First-principles data

crystal, symmetry, measured, method, result
SnWO5, Pmn21, -, WC, volume 14.4 Å³ per atom
fluorite-type tin(IV) oxide, Fm-3m, SnO2 (P42/mnm): volume 11.91 Å³/atom (diffraction), DFT-PBE, volume 11.4 Å³ per atom
BeCd2Te3, P3m1, -, DFT-PBEsol, formation energy -0.29 eV per atom
HfCo6Ge6, P6/mmm, -, SCAN, density of states within about 0.4 eV of the Fermi level 0.522 states/eV per atom